Simulation summary

At the PBEsol+DMFT level, CrReB$_{2}$ (space group Amm2, No. 38) shows a largest persistent d-electron local moment in the paramagnet of 0.413 μ_B, a largest instantaneous d-shell magnetic moment of 1.940 μ_B and a quasiparticle mass enhancement of 1.305.
At the MGGAC level, Zr2Co2FeNi (space group C2/m) shows a calculated E$_{g}$ of 0.00 eV.
According to PBE0, GaYAg$_{2}$Se$_{4}$ (space group I-4, No. 82) has an elastic tensor component C$_{33}$ of 65.11 GPa, an elastic tensor component C$_{44}$ of 13.23 GPa, a ν (Hill average) of 0.396, a longitudinal wave speed c$_{L}$ in a polycrystal of 3.505 km s⁻¹, a transverse wave speed c$_{T}$ in a polycrystalline solid of 1.457 km s⁻¹ and a Debye temperature from elastic constants of 161.8 K.
At the PET-MAD-S 1.6 (machine-learned potential) level, AlMg$_{2}$AgS$_{4}$ (space group I-42m, No. 121) shows a bulk modulus K of 63 GPa.
According to TASK, InRbO$_{2}$ (space group R-3m, No. 166) has an effective mass of electrons of 0.36 m_0.
According to PBEsol, AlZnBO$_{4}$ (space group I-4, No. 82) (+0.8% biaxial strain in the (001) plane) (remark: without LO-TO splitting) has an ω$_{max}$(Γ) of 933 cm^-1.
At the SOGGA level, PbRu2O6 (space group P-31m) (on the lattice of PbMn2O6) shows an average DOS within approximately ±0.2 eV of the Fermi level of 0.634 states/eV per atom.
According to HSE06, NbY$_{2}$KO$_{6}$ (space group C2/m, No. 12) has a calculated E$_{g}$^dir of 5.375 eV.
At the r2SCAN level, AlPd$_{6}$Ta (space group P4/mmm, No. 123) shows a lowest optical-branch frequency at the BZ center (negative for an imaginary mode) of 103.3 cm^-1.
According to DD-PBE0, Mg3ZnO4 (space group P-43m) has a calculated E$_{g}$ of 5.60 eV.
At the LDA level, BiRuTiLi (space group F-43m, No. 216) (remark: without LO-TO splitting) shows an ω$_{max}$(Γ) of 390 cm^-1.
At the MACE-MPA-0+D3(BJ) (machine-learned potential) level, Sc$_{2}$GeS$_{4}$ (space group R-3m, No. 166) shows an elastic tensor component C$_{44}$ of 0.64 GPa and a ν (Hill average) of 0.429.
At the AK13 level, ZnKRbO$_{2}$ (space group I4mm, No. 107) shows a direction-averaged optical dielectric constant of 2.519 and a directionally averaged long-wavelength refractive index of 1.587.
According to PET-OMat-S (machine-learned potential), Bi$_{2}$AuNi (space group P-3m1, No. 164) (remark: without LO-TO splitting) has an ω$_{max}$(Γ) of 185 cm^-1.
According to r2SCAN+SOC, RuPbTeO$_{6}$ (space group P312, No. 149) has a net magnetic moment μ of 0.22 μB/atom.
According to PBEsol+D3(BJ), rubidium lithium sulfate (RbLiSO$_{4}$) (space group F-43m, No. 216) has an average volume per atom of 16.0 Å³ per atom. Experimentally, RbLiSO4 (P21/c) has a volume of 15.06 Å³/atom (diffraction).